Calculated properties

| Formula | Space group | Case | Functional | Remark | Result | lab value |
|---|---|---|---|---|---|---|
| LiCu5 | P6/mmm, no. 191 | - | r2SCAN | - | density 6.665 g/cm³; mean distance to the nearest neighbour 2.484 Å; lattice constant a 4.823 Å; lattice constant c 4.016 Å; mean distance from the Li site to its 18 nearest neighbours 3.020 Å | - |
| Cd3ZnTe2Se2 | Cmm2 | +0.75% uniaxial strain along [010] | B3LYP | - | theoretical smallest direct gap 1.883 eV | - |
| ordered Sn0.2Si0.8C | P3m1, no. 156 | - | PET-OMat-S (machine-learned potential) | - | shear modulus (Hill average) 150.3 GPa; Young's modulus (Hill average) 352.3 GPa; elastic constant C11 388.1 GPa; elastic constant C12 81.50 GPa; elastic constant C13 51.34 GPa; elastic constant C33 468.4 GPa | - |
| ordered In0.5Ga0.5N | P-4m2, no. 115 | -2% biaxial strain in the (001) plane | GFN1-xTB (tight binding) | - | energy relative to the unstrained cell 4.305 meV/atom; mean in-plane stress, positive in tension -2.349 GPa | - |
| ordered Ta0.5Nb0.5C | P-6, no. 174 | +2.25% uniaxial strain along [0001] | PET-OMat-S (machine-learned potential) | - | energy relative to the unstrained cell 9.407 meV/atom; uniaxial stress, positive in tension 10.61 GPa | - |
| Ca2LaCP | P4mm, no. 99 | +1.5% biaxial strain in the (001) plane, other dimensions held | PBEsol | - | density of states within about 0.2 eV of the Fermi level 0.120 states/eV per atom; energy relative to the unstrained cell 3.571 meV/atom; mean in-plane stress, positive in tension 1.752 GPa | - |
| Sc4InN5 | R-3m | - | PW91 | - | electron effective mass 0.38 m_e | - |
| Co4B3 | C2/c, no. 15 | +3% biaxial strain in the (100) plane | PBEsol | - | magnetic moment 0.2 μB/atom | - |
| MoSSe | - | sheet, +1.2% uniaxial strain along a shortest lattice vector | GFN1-xTB (tight binding) | without LO-TO splitting | highest zone-center phonon 375 cm-1 | - |
| ordered W0.5Mo0.5Ge0.5Si1.5 | Cm, no. 8 | +1% biaxial strain in the (001) plane | PBEsol | - | density of states within about 0.2 eV of the Fermi level 0.115 states/eV per atom; energy relative to the unstrained cell 4.123 meV/atom; mean in-plane stress, positive in tension 4.801 GPa | - |
| ordered Hf0.5Ti0.5O2 | P21, no. 4 | +3% uniaxial strain along [001], other dimensions held | r2SCAN | - | mean distance to the nearest neighbour 1.986 Å; shortest distance from O to its first shell of neighbours 1.871 Å; longest distance from O to its first shell of neighbours 2.276 Å | - |
| Sn2SSe | P4/mmm | - | PET-OMat-S (machine-learned potential) | without LO-TO splitting | highest zone-center phonon 98 cm-1 | - |
| ordered Si0.5Ge0.5 | Cm, no. 8 | -2.4% uniaxial strain along [010] | Tersoff (force field) | - | energy relative to the unstrained cell 5.481 meV/atom; uniaxial stress, positive in tension -3.397 GPa | - |
| ordered PbHf0.5Zr0.5O3 | P4/mmm, no. 123 | - | r2SCAN | doubtful | electron effective mass 0.29 m_e | - |
| La3Y3TaNbO14 | P1, no. 1 | - | PBE | - | hole mass (harmonic mean over directions) 1.888 m_e | - |
| h-ScN | P63/mmc, no. 194 | - | r2SCAN | - | bulk modulus 172 GPa | ScN (Fm-3m): bulk modulus = 221 GPa (powder, synchrotron XRD in a diamond anvil cell to 53.9 GPa) |
| CsRbZrCl6 | F-43m, no. 216 | - | HSE06 | - | theoretical smallest direct gap 5.043 eV | - |
| NbW3Se8 | Pmm2, no. 25 | -1% biaxial strain in the (010) plane | GFN1-xTB (tight binding) | - | volume 18 Å³/atom | - |
| CdI2 | - | sheet, -1% biaxial strain in its plane | HSE06@PBE | - | theoretical smallest direct gap 3.557 eV | - |
| ordered PbZr0.5Ti0.5O3 | Pmm2, no. 25 | - | SevenNet-l3i5 (machine-learned potential) | - | volume 14 Å³/atom | - |
| ordered CsPbCl1.5Br1.5 | Pmm2, no. 25 | - | HSE06@PBE | - | theoretical smallest direct gap 2.358 eV | CsPbCl1.5Br1.5 (alloy, Pnma): band gap = 2.72 eV |
| SrEu2Cd8Sn3 | Pnnm, no. 58 | - | PBE+U | - | formation energy -0.3 eV/atom | - |
| Mg5ZnO6 | C2/m, no. 12 | -3.6% uniaxial strain along [100] | PBEsol | - | hole mass (harmonic mean over directions) 1.797 m_e; energy relative to the unstrained cell 10.89 meV/atom; uniaxial stress, positive in tension -10.65 GPa | - |
| 1T-PdTe2 | - | +3.6% biaxial strain in the (0001) plane | r2SCAN | - | density of states within about 0.2 eV of the Fermi level 0.470 states/eV per atom; mean Fermi velocity 6.381 10⁵ m/s; energy relative to the unstrained cell 23.70 meV/atom; mean in-plane stress, positive in tension 4.108 GPa | - |